Calculated properties

With HSE06+D3, we obtain for C4H16B5NO11 (space group P1) a calculated band-gap energy of 7.22 eV. Calculations on TlZnI3 (space group C2/m) with HSE06 hybrid DFT yield a calculated band-gap energy of 3.71 eV. Calculations on NbAs (niobium arsenide) (space group I41md) (sheared by +2.25% between the [100] and [001] axes) with HSE06 hybrid DFT yield a calculated band-gap energy of 0.00 eV. As measured, unstrained NbAs (I41md) has a band gap of 0 eV (metallic, no gap). Calculations on RbZn4P3 (space group R-3m) with B3PW91 yield a calculated band-gap energy of 1.58 eV. With r2SCAN+rVV10, we obtain for FeC6Ge2N6 (space group P-3) (on the lattice of FeC6Sn2N6) a calculated band-gap energy of 4.01 eV. With rMS-RPBEl, we obtain for Hf3SnO2 (space group C2/m) a calculated band-gap energy of 0.00 eV. Calculations on Si7C5Ge2 (space group R3m) (at 4 GPa) with GFN1-xTB (tight binding) yield a calculated band-gap energy of 0.00 eV. Calculations on theta-TaN (space group P-6m2) (+2.25% shear strain between [1-100] and [11-20]) with GGA-PBEsol yield a calculated band-gap energy of 0.00 eV. Measurements on unstrained TaN (ε, hexagonal B35) find a band gap of 0 eV (a metal, no gap). With r2SCAN meta-GGA, we obtain for Pt2Pd8MgInGe2 (space group I4/mmm) a calculated band-gap energy of 0.00 eV. Calculations on LuInAl2O6 (space group P4/mmm) with HSE06 hybrid DFT yield a calculated band-gap energy of 0.98 eV. With MS0, we obtain for Hf2S3Te (space group C2/m) (uniaxially strained by +2% along [010], zero transverse strain) a calculated band-gap energy of 0.30 eV. With HSE06 hybrid DFT, we obtain for CaV2O6 (space group C2/m) a calculated band-gap energy of 4.55 eV.